{"compound": "B2 nickel monoaluminide", "method": "DFT (PBEsol)", "DOS near EF (about ±0.2 eV) [states/eV per atom]": 0.410, "Hill shear modulus [GPa]": 79.34, "Hill Young's modulus EH [GPa]": 206.5, "elastic stiffness coefficient c11 [GPa]": 224.7, "elastic stiffness coefficient c12 [GPa]": 147.8, "elastic stiffness coefficient c44 [GPa]": 128.3, "measured": "shear modulus 71.5 GPa (polycrystal, 295 K), Young's modulus 183.1 GPa (ultrasonic pulse-echo), C11 212 GPa, C12 135.4 GPa (single crystal), C44 116 GPa"}
{"compound": "indium aluminum phosphide InAl₂P₃", "space_group": "P3m1", "method": "PBE+D3(BJ)", "calculated band gap [eV]": 1.35}
{"compound": "Fe₂CuNi₅ intermetallic", "space_group": "Pmmm", "method": "DFT (PBE)", "near-EF spin polarization [%]": -53.62, "largest atomic spin magnetic moment [μ_B]": 2.919}
{"compound": "wurtzite magnesium monoxide", "space_group": "P6₃mc", "system": "under +4.5% shear between [112̄0] and [11̄00]", "method": "PBE+D3", "mean electronic dielectric constant ε∞": 3.013, "directionally averaged long-wavelength refractive index": 1.736, "measured": "unstrained MgO (Fm-3m): electronic permittivity 2.95 (table mostly at 300 K); unstrained MgO (periclase, Fm-3m): refractive index 1.735 (at 589 nm)"}
{"compound": "NaCl-type tin antimonide", "system": "ε_[001] = +1%, uniaxial", "method": "MACE-MPA-0 (machine-learned potential)", "remark": "without LO-TO splitting", "top zone-centre optical mode [cm⁻¹]": 60}
{"compound": "wurtzite CuCl", "space_group": "P63mc", "system": "+1% uniaxial strain along [1-100]", "method": "PW91", "average volume per atom [Å3/atom]": 20.0, "measured": "unstrained CuCl (P63mc): volume 21.25 Å³/atom (diffraction)"}
{"compound": "α-quartz silicon(IV) oxide", "method": "SevenNet-l3i5 (machine-learned potential)", "average volume per atom [Å3/atom]": 13.4, "measured": "volume 12.58 Å³/atom (298 K, diffraction)"}
{"compound": "barium monosulfide (BaS)", "space_group": "P6₃/mmc", "method": "PET-OMat-S (machine-learned potential)", "average volume per atom [Å3/atom]": 33.9, "measured": "BaS (Fm-3m): volume 32.58 Å³/atom (diffraction)"}
{"compound": "Ti2N2FBr", "system": "sheet", "method": "PET-OMat-S (machine-learned potential)", "remark": "without LO-TO splitting", "top zone-centre optical mode [cm⁻¹]": 619}
{"compound": "Si4GeC3", "space_group": "P-43m", "system": "+1% uniaxial strain along [111]", "method": "PW91", "remark": "doubtful", "DOS near EF (about ±0.2 eV) [states/eV per atom]": 0.103}
{"compound": "Al₂PAs", "space_group": "R3m", "method": "rSCAN", "calculated minimum vertical band gap [eV]": 2.607}
{"compound": "tungsten molybdenum oxide WMoO₆", "space_group": "P2₁", "method": "r2SCAN meta-GGA", "E_form [eV/atom]": -2.20}
{"compound": "rock-salt CsBr", "space_group": "Fm-3m", "method": "WC", "E_form [eV/atom]": -2.13, "measured": "CsBr (Pm-3m): formation enthalpy -395 kJ/mol (298 K)"}
{"compound": "TiVCu3Pb3", "space_group": "P4mm", "method": "DFT (PBEsol)", "average volume per atom [Å3/atom]": 17.9}
{"compound": "defect chalcopyrite mercury gallium sulfide", "method": "AM05", "reciprocal of the direction-averaged inverse hole effective mass [m₀]": 0.425}
{"compound": "InGa₃Se₂S₂", "space_group": "P3m1", "system": "at 4.5 GPa", "method": "PBE+D3(BJ)", "a-axis lattice constant [Å]": 3.662, "cell length c [Å]": 15.12, "density ρ [g/cm³]": 5.165, "mean nearest-neighbor separation [Å]": 2.423, "smallest first-neighbour distance of selenium [Å]": 2.439, "longest center-to-vertex distance in the Se coordination polyhedron [Å]": 2.440}
{"compound": "Au₃Cu₃Sn₂ intermetallic", "space_group": "Amm2", "method": "PET-OMat-S (machine-learned potential)", "E_form [eV/atom]": -0.02}
{"compound": "WSSe", "space_group": "P6̄m2", "system": "P6̄m2 ordered phase, 35% dissimilar pairs", "method": "PET-OMAD-S+D3(BJ) (machine-learned potential)", "average volume per atom [Å3/atom]": 17.6}
{"compound": "CrB-type VB", "space_group": "Cmcm", "system": "+0.75% biaxial strain in the (001) plane", "method": "PET-OMat-S (machine-learned potential)", "ΔE vs. the undeformed cell [meV/atom]": 2.020, "direction-averaged in-plane stress σip (positive for tension) [GPa]": 4.659}
{"compound": "gallium orthoniobate (GaNbO₄)", "space_group": "Cmmm", "method": "DFT (PBE)", "remark": "doubtful: it includes the strain energy of another functional's geometry", "E_form [eV/atom]": -2.24}
{"compound": "CoCuAl2", "space_group": "P4/mmm", "system": "+3% uniaxial strain along [001]", "method": "DFT (PBEsol)", "DOS near EF (about ±0.2 eV) [states/eV per atom]": 0.493, "mean Fermi velocity ⟨vF⟩ [10⁵ m/s]": 4.316, "largest atomic spin magnetic moment [μ_B]": 0.000}
{"compound": "GeSiO₄", "space_group": "P321", "method": "MACE-MPA-0 (machine-learned potential)", "average volume per atom [Å3/atom]": 17.4}
{"compound": "thorium osmium boride ThOs₂B₂", "space_group": "Fddd", "method": "SevenNet-l3i5 (machine-learned potential)", "average volume per atom [Å3/atom]": 15.3}
{"compound": "magnesium zinc oxide MgZnO₂", "space_group": "R3m", "system": "ε_[112̄0] = -1.2%, uniaxial", "method": "DFT-LDA", "average volume per atom [Å3/atom]": 11.6}